When CrRh2 [I4/mmm, tetragonal] is calculated with HSE06 (remark: without LO-TO splitting), the top zone-centre optical mode is 301 cm-1. We ran HSEsol on Rh5Ni [Cmmm] (on the lattice of Rh5Pt) and found that its net spin moment is 0.70 μ_B/atom. When Pd3C [R-3c, rhombohedral] is calculated with r2SCAN, the E_f is 0.13 eV/atom. We ran PBEsol on Ni2CuSn [Fm-3m] and found that its E_f is -0.18 eV/atom. When InTlF6 [R-3, rhombohedral] is calculated with MS2 (remark: doubtful: it includes the strain energy of another functional's geometry), the E_f is -2.06 eV/atom. We ran WC on SrLa4Mg [P4/mmm, tetragonal] and found that its C33 is 38.48 GPa, its C44 is 25.09 GPa, its Poisson's ratio from the Hill-averaged bulk and shear moduli is 0.272, its speed of sound (longitudinal, polycrystalline) is 2.985 km/s, its polycrystalline shear wave velocity is 1.669 km/s and its θD^el is 168.4 K. When As4Te5 [P21/m, monoclinic] (at 2 GPa) is calculated with TASK, the calculated energy band gap is 0.96 eV. We ran PBEsol on ordered In0.6Ga0.4N [I-4m2, tetragonal] and found that its polycrystalline shear modulus in the Voigt-Reuss-Hill approximation is 67.72 GPa, its polycrystalline Young's modulus (Hill) is 177.0 GPa, its C11 is 265.5 GPa, its C12 is 62.99 GPa, its C13 is 127.0 GPa and its C33 is 208.6 GPa. When Y2FeNiGe4 [Amm2, orthorhombic] is calculated with SevenNet-0 (machine-learned potential), the lowest ω_opt(Γ) (< 0 if imaginary) is -26.10 cm-1. When MnFe2Pb3 [Cmmm, orthorhombic] is calculated with HSE06 (remark: without LO-TO splitting), the top zone-centre optical mode is 218 cm-1. When Nb2SSeTe2 [P3m1, trigonal] (P3m1 order with 4% unlike pairs) is calculated with r2SCAN+D3(BJ), the volume per atom is 23.9 Å^3/atom. When ordered Hf1.5Zr1.5N [R32, rhombohedral] (at 3 GPa) is calculated with N12, the volume per atom is 16.8 Å^3/atom. When S [C2/c, monoclinic] is calculated with PBEsol+D3, the calculated min. direct gap is 2.248 eV. We ran MACE-MPA-0 (machine-learned potential) on Ti2Fe2Rh2AlGa [P-4m2, tetragonal] and found that its bulk modulus B0 is 195 GPa. When YPd4Cu2Cd [R-3m] is calculated with HSE06, the calculated energy band gap is 0.00 eV. When TiMo2S6 [Cm] (-1% biaxial strain in the (100) plane) is calculated with rev-vdW-DF2, the calculated energy band gap is 0.00 eV. When Fe [Fm-3m] is calculated with r2SCAN, the net spin moment is 2.82 μ_B/atom. When Fe (Im-3m) is measured, the saturation moment per atom is 2.221 μB (0 K). When Ti4Si3O [Cmmm] is calculated with HSE12s, the density of states within about 0.2 eV of the Fermi energy is 0.316 states/eV per atom. When VPd3 [Pm-3m] (-1% biaxial strain in the (001) plane) is calculated with PBEsol (remark: doubtful), the average electron speed at the Fermi level is 2.130 10⁵ m/s. We ran MACE-MPA-0+D3(BJ) (machine-learned potential) on AsSeI [C2/m] and found that its bulk modulus B0 is 23 GPa. We ran PBEsol+DMFT on CsCl-type ScRh and found that its calculated energy band gap is 0.00 eV. In the lab, ScRh (Pm-3m) shows a band gap of 0 eV (CsCl type, a metal, no gap). When Mg2SiO4 [Cmc21] is calculated with HSE06, the volume per atom is 8.6 Å^3/atom. Experimentally, Mg2SiO4 (Pnma) has a volume of 10.37 Å³/atom (295 K, diffraction). When MnFe3Ni8 [Fmmm] (+3% shear strain between [001] and [010]) is calculated with MACE-MPA-0 (machine-learned potential), the E_strained − E_unstrained is 4.222 meV atom⁻¹ and the τ_shear is 3.998 GPa. We ran r2SCAN on SrTlO6I [P312, trigonal] and found that its volume per atom is 15.3 Å^3/atom. We ran LDA on Co10CuPd [Cm, monoclinic] and found that its density of states within about 0.4 eV of the Fermi energy is 1.066 states/eV per atom, its spin polarisation of the electronic states near the Fermi level is -39.99 % and its highest spin magnetic moment among all atomic sites is 1.608 μ_B. We ran r2SCAN on Nb2FeNi9 [P4/mmm, tetragonal] (on the lattice of Zr2FeNi9) and found that its avg. NN distance rNN is 2.555 Å and its average Nb-site bond length (12 nearest neighbors) is 2.597 Å. When Li2CaMgF6 [R3, rhombohedral] is calculated with HSE06, the conduction-band effective mass is 0.61 mₑ. When Sr2MgBN3 [P4/mmm, tetragonal] is calculated with r2SCAN, the volume per atom is 15.9 Å^3/atom. When In2Al2BP5 [Cm, monoclinic] (+2.4% biaxial strain in the (010) plane) is calculated with HSE06, the a is 12.93 Å, the b is 3.762 Å, the c-axis length is 9.735 Å, the crystal density is 3.571 g/cm3, the avg. NN distance rNN is 2.278 Å and the smallest first-neighbour distance of boron is 2.017 Å. When In3Bi3Te5Se [Cm, monoclinic] is calculated with PET-OMAD-S (machine-learned potential), the volume per atom is 31.9 Å^3/atom. When LaIr2Ga2 [P4/nmm] is calculated with PBEsol, the lowest ω_opt(Γ) (< 0 if imaginary) is 40.84 cm-1. We ran HSE06 on LuCdSn2 [P4/nmm, tetragonal] and found that its calculated energy band gap is 0.00 eV.